Calculated properties

We ran B3LYP on orthorhombic HfPbO<sub>3</sub> in #55 and found that its formation energy is -2.7 eV atom⁻¹.
When perovskite MnRbF<sub>3</sub> in #221 is calculated with PBE, the spin magnetic moment of Mn is 4.17 μ_B.
We ran rVV10 on C15 Ir<sub>2</sub>Y and found that its average volume per atom is 19 A^3/atom. In the lab, it shows a volume of 17.75 Å³/atom (diffraction).
When Mg3Sb2 in P-3m1 is calculated with r2SCAN0, the calculated electronic band gap is 1.5 eV. Measurements on Mg3Sb2 (P-3m1) find a band gap of 0.82 eV (0 K).
When AlOCl in #59 is calculated with HSE06, the calculated electronic band gap is 7.3 eV.
We ran r2SCAN+rVV10 on chalcopyrite ZnSnP2 in I-42d and found that its crystal cohesive energy is 3.33 eV atom⁻¹.
We ran PBEsol on CaFe2O4-type In<sub>2</sub>SrO<sub>4</sub> and found that its average volume per atom is 13 A^3/atom. As measured, it has a volume of 13.10 Å³/atom (diffraction).
When corundum-type Rh<sub>2</sub>O<sub>3</sub> (on the r2SCAN structure) is calculated with HSE06 with spin-orbit coupling, the calculated direct band gap is 2.70 eV. In the lab, Rh2O3 (III, Pbca) shows a band gap of 1.2 eV.
We ran r2SCAN on α-PtTi and found that its spin magnetic moment of Ti is 0.35 μ_B.
We ran PBE on Cs<sub>2</sub>Sb in #62 (remark: it relaxed far from the starting structure) and found that its average volume per atom is 51 A^3/atom. In the lab, it shows a volume of 46.27 Å³/atom (diffraction).
We ran PBEsol on rock-salt LaS and found that its formation energy is -2.2 eV atom⁻¹. As measured, LaS (Fm-3m) has a formation enthalpy of -456 kJ/mol (298 K).
We ran PBEsol on rock-salt RbF in #225 and found that its static dielectric constant κ is 7. In experiments on it, the static permittivity is 5.99 (4.2 K).
When rock-salt RbBr in #225 is calculated with vdW-DF2, the B<sub>0</sub> is 14 GPa. Experimentally, it has a bulk modulus of 13 GPa (rocksalt, 293 K).
We ran AM05 on SrCrO4 in P21/c and found that its calculated direct band gap is 2.87 eV.
We ran r2SCANh on B1 CrN (on the r2SCAN structure) and found that its calculated direct band gap is 1.66 eV.
When Mn5Si3-type Zr<sub>5</sub>Si<sub>3</sub> in #193 is calculated with B3LYP, the unit-cell parameter a is 8.041 Å and the lattice parameter c is 5.617 Å. Measurements on it find a = 7.89, c = 5.55 Å.
When Magnéli phase V<sub>5</sub>O<sub>9</sub> in #2 is calculated with PBE+U, the net magnetization is 0.5 Bohr magnetons per atom.
We ran RPBE on FeGeO<sub>6</sub>H<sub>6</sub> in #1 and found that its B<sub>0</sub> is 57 GPa. In the lab, FeGeO6H6 (tetragonal stottite, P42/n) shows a bulk modulus of 78.4 GPa (single crystal, 300 K, high-pressure single-crystal X-ray diffraction).
We ran CAM-B3LYP on PdSe in P42/mbc (on the r2SCAN structure) and found that its calculated direct band gap is 3.41 eV.
We ran PBE0 on xenotime YbPO<sub>4</sub> and found that its average volume per atom is 12 A^3/atom. Experimentally, it has a volume of 11.52 Å³/atom (diffraction).
When ScNdO<sub>3</sub> in #62 (on the r2SCAN structure) is calculated with r2SCAN with independent particles and HSE06's gap, the clamped-ion dielectric permittivity ε(∞) is 4.13.
When Mo<sub>5</sub>Ge<sub>3</sub> in #193 is calculated with PBEsol, the formation energy is -0.1 eV atom⁻¹.
When Sr5Nb4O15 in P-3c1 is calculated with PBEsol (remark: of the electrons alone, at long wavelengths), the index of refraction is 2.22 and the linear birefringence is 0.150.
We ran vdW-DF2 on rock-salt BaSe in Fm-3m and found that its B<sub>0</sub> is 34 GPa. Measurements on it find a bulk modulus of 41.5 GPa.
When RhHf in #221 is calculated with r2SCAN, the longitudinal sound speed c<sub>l</sub> is 4.00 km/s, the transverse sound speed c<sub>T</sub> is 1.22 km/s and the Θ<sub>D</sub> is 139 K. In the lab, RhHf (phase not stated) shows a Debye temperature of 270 K (calorimetric, annealed 3 h at 1600 C).
When C15 NbCr2 in Fd-3m is calculated with MS2, the B<sub>0</sub> is 247 GPa. Measurements on it find a bulk modulus of 229.4 GPa (experiment quoted from Chu et al. 1995).
We ran MS2 on CrS in C2/c and found that its average volume per atom is 17 A^3/atom. In experiments on CrS (P63/mmc), the volume is 14.81 Å³/atom (diffraction).
We ran vdW-DF-cx on hexagonal GaInO<sub>3</sub> in #194 and found that its average volume per atom is 12 A^3/atom. Measurements on it find a volume of 11.42 Å³/atom (diffraction).
We ran LAK on ZrRb<sub>2</sub>F<sub>6</sub> in #164 (remark: without LO-TO splitting) and found that its highest phonon wavenumber at q = 0 (without LO–TO splitting) is 574 cm-1.
We ran PBE+D3 on InZr<sub>2</sub>C MAX phase and found that its C<sub>33</sub> is 236 GPa, its C<sub>44</sub> is 80.6 GPa and its C<sub>66</sub> is 99.0 GPa.
When monticellite (MgCaSiO<sub>4</sub>) in #62 is calculated with MS2, the isotropic modulus of rigidity is 57.9 GPa, the orientation-averaged Young's modulus is 148 GPa, the ν<sub>iso</sub> is 0.275, the C<sub>11</sub> is 155 GPa, the C<sub>12</sub> is 78.5 GPa and the C<sub>13</sub> is 60.6 GPa. Experimentally, MgCaSiO4 (Pnma) has a shear modulus of 55.2 GPa (monticellite (olivine), single crystal, 298 K, isotropic average).
When Nb<sub>6</sub>K<sub>4</sub>O<sub>17</sub> in #33 is calculated with r2SCAN, harmonic (remark: without LO-TO splitting), the highest phonon wavenumber at q = 0 (without LO–TO splitting) is 918 cm-1.